First-principles data

Calculations on CsK2P (Fm-3m) with r²SCAN yield a calculated band gap of 1.79 eV.
Calculations on y-Y₂Si₂O₇ with r²SCAN yield a calculated band gap of 6.00 eV.
With r²SCAN, we obtain for AgCa₂LaSe₄ (I4/mmm) a calculated band gap of 1.28 eV.
With HSE06, we obtain for marcasite LiO₂ a calculated band gap of 2.32 eV.
Calculations on RbLiMnTe2 (I-4m2) with HSE06 yield a calculated band gap of 2.76 eV.
With r2SCAN+rVV10, we obtain for Cs₂O (Pbcn) a calculated band gap of 1.73 eV. When Cs2O (R-3m) is measured, the band gap is 2.1 eV (n-type, approximate).
With HSE06, we obtain for NaAuF6 (R-3) a calculated band gap of 4.54 eV.
Calculations on Ag₂BaGeSe₄ (I222) with HSE06 yield a calculated band gap of 1.05 eV. In experiments on it, the band gap is 1.57 eV (orthorhombic).
With HSEsol, we obtain for CsCl-type CsAu a calculated band gap of 1.05 eV. Experimentally, it has a band gap of 2.5 eV.
With PBE, we obtain for CsAl2F7 (R-3m) a calculated band gap of 6.84 eV.
With HSE06, we obtain for Ca₂YSbO₆ (R3̄) a calculated band gap of 5.85 eV.
With r2SCAN+rVV10, we obtain for CsInI₃ (R3̄) a calculated band gap of 0.07 eV.
Calculations on CaHfF₆ (Cmcm) with HSE06 yield a calculated band gap of 9.39 eV.
Calculations on delafossite LuAgO₂ with r2SCANh yield a calculated band gap of 3.30 eV.
Calculations on IrSe2Br (Pca21) (start: r²SCAN) with GW (G0W0 from r2SCAN) yield a calculated band gap of 1.89 eV.
Calculations on antiperovskite Dy₃InN with r²SCAN (remark: 4f levels left out) yield a calculated band gap of 0.00 eV.
Calculations on La₃CuSiS₇ (P6₃) with r2SCANh yield a calculated band gap of 2.64 eV.
Calculations on Ga(OH)F2 (P1) with HSE06 yield a calculated band gap of 6.20 eV.
With r²SCAN, we obtain for m-Li₂ZrO₃ a calculated band gap of 4.47 eV. Experimentally, Li2ZrO3 (C2/c) has a smallest direct gap of 5.5 eV (powder, UV-vis diffuse reflectance).
Calculations on Co₂Ni₃Be (P4/mmm) with r²SCAN yield a calculated band gap of 0.00 eV.
Calculations on PdCl₃ (R3̄) with r2SCAN+rVV10 yield a calculated band gap of 0.92 eV.
Calculations on LiSrZr₂F₁₁ (Cm) with r²SCAN yield a calculated band gap of 6.92 eV.
With r2SCAN+rVV10, we obtain for Eu₂TeCl₂ (P3̄m1) a calculated band gap of 0.70 eV.
With HSEsol, we obtain for Cs₂CuSb (Cmcm) a calculated band gap of 1.42 eV.